First-principles data

## Pb4SSe3 (Pmm2)
rev-vdW-DF2 results
remark: doubtful
mh* (harmonic average over directions): 0.123 mₑ

## VNiSi (F-43m)
r2SCAN meta-GGA results
DOS near EF (about ±0.2 eV): 1.139 states/eV per atom
mean Fermi speed: 1.447 10⁵ m/s
spin polarization near EF: 97.04 %
maximum spin magnetic moment on a single atom: 0.989 Bohr magnetons

## Au (R-3m)
GGA-PBEsol results
volume per atom: 17.0 Å³/atom
experiment: Au (Fm-3m): volume 16.96 Å³/atom (diffraction)

## CaGe2 (P-3m1)
GGA-PBE results
computed Eg: 0.00 eV

## YGaAlN3 (P21), +2.4% uniaxial deformation along [010]
PET-OMAD-S (machine-learned potential) results
volume per atom: 12.9 Å³/atom

## rock-salt AgF (Fm-3m)
GGA-PBEsol results
mean Fermi speed: 2.139 10⁵ m/s

## AgIn2Bi2 (I4mm)
DFT-LDA results
DOS near EF (about ±0.2 eV): 0.511 states/eV per atom

## Hf4S7Se (R3m)
GGA-PBE results
computed minimum direct energy gap: 0.562 eV

## NaLiS2 (P63/mmc), -1.5% equibiaxial strain in (0001)
HSE06@PBE results
computed Eg: 1.86 eV

## Pt2Ru3 (I4/mmm)
SevenNet-0 (machine-learned potential) results
remark: without LO-TO splitting
top zone-centre optical mode: 172 cm-1

## ZrNbC (P2/m)
GGA-PBE results
remark: doubtful: it includes the strain energy of another functional's geometry
E_form: -0.59 eV per atom

## KSrCO3F (P-6m2), +0.75% uniaxial strain along [0001]
GGA-PBEsol results
a-axis lattice constant: 5.232 Å
cell parameter along the c axis: 4.730 Å
mass density: 3.047 g/cm^3
average nearest-neighbor distance: 1.835 Å
shortest O–X distance (X in the first shell): 1.298 Å
longest O–neighbour distance in the first coordination sphere: 1.298 Å
experiment: unstrained KSrCO3F (P-6m2): a = 5.26, c = 4.696 Å